[DFT-r2SCAN] BaFe2GeSe6 (C2/c): volume = 29.4 Å³ per atom
[r²SCAN+U+rVV10] Ta₃TiO₆ (R-3): volume = 12.9 Å³ per atom
[r²SCAN+rVV10] Bi₂AlNd (I4/mcm): volume = 28.3 Å³ per atom
[r²SCAN+rVV10] FeAlSb (P3m1): volume = 20.5 Å³ per atom
[r²SCAN+rVV10] Ag₄ZrAs₃ (Pm): volume = 18.7 Å³ per atom
[DFT-r2SCAN] Ni₄FeGeTe₂ (R3m): volume = 17.4 Å³ per atom
[DFT-r2SCAN] PdHf2O5 (P-1): volume = 11.8 Å³ per atom
[r²SCAN+U] Li₂MnC₂O₈ (P-1): volume = 10.0 Å³ per atom
[r²SCAN+U+rVV10] Ni₂CuBiO₆ (C2/m): volume = 11.3 Å³ per atom
[DFT-r2SCAN] CuPd₄Ni₄ (I4mm): volume = 12.7 Å³ per atom
[r²SCAN+rVV10] CrZr2AsSe4 (C2/m): volume = 23.0 Å³ per atom
[DFT-r2SCAN] BeMg₂O₃ (Cmc2₁): volume = 9.8 Å³ per atom
[DFT-r2SCAN] palmierite-type Nb₂Ba₃O₈: volume = 17.4 Å³ per atom [expt.: volume 17.29 Å³/atom (diffraction)]
[DFT-r2SCAN] YbDy (R-3m): volume = 32.3 Å³ per atom
[DFT-r2SCAN] V5Cr2B12 (Immm): volume = 7.9 Å³ per atom
[r²SCAN+rVV10] BeHg₃S₄ (P6₃mc): volume = 22.1 Å³ per atom
[DFT-r2SCAN] Sn₂MgY₃ (P-62m): volume = 27.6 Å³ per atom
[DFT-r2SCAN] OsMo₆Si (Pm-3): volume = 15.0 Å³ per atom
[DFT-r2SCAN] PbSb₂Te₄ (P-3m1), spin-unpolarized: volume = 34.2 Å³ per atom
[DFT-r2SCAN] Al₂ZnSiN₄ (I-42m): volume = 10.3 Å³ per atom
[r²SCAN+rVV10] ScCa₂AsS₂ (P3m1): volume = 21.9 Å³ per atom
[r²SCAN+rVV10] BiCuVO6 (P-1): volume = 13.4 Å³ per atom
[DFT-r2SCAN] BiSb (Pnma): volume = 35.1 Å³ per atom
[DFT-r2SCAN] Al₄CrMo (Pmmm), spin-unpolarized: volume = 14.3 Å³ per atom
[DFT-r2SCAN] Sc₂MgO₄ (Pbam): volume = 10.5 Å³ per atom
[DFT-r2SCAN] Sn₃Mn₅Zr₂ (Pmn2₁): volume = 19.0 Å³ per atom
[r²SCAN+rVV10] NbSbSe₄ (P3): volume = 25.8 Å³ per atom
[r²SCAN+U] FeO (P2): volume = 10.3 Å³ per atom [expt.: FeO (R-3m): volume 10.05 Å³/atom (10 K, diffraction)]
[DFT-r2SCAN] CsCl-type AlNi: volume = 11.7 Å³ per atom [expt.: volume 11.96 Å³/atom (diffraction)]
[DFT-r2SCAN] SnTl₂Cl₆ (Fm-3m): volume = 28.0 Å³ per atom [expt.: volume 27.53 Å³/atom (diffraction)]
[DFT-r2SCAN] LiMnCrS3 (R3c): volume = 15.8 Å³ per atom
[r²SCAN+U] MnFe3Sc4O12 (P31m): volume = 11.1 Å³ per atom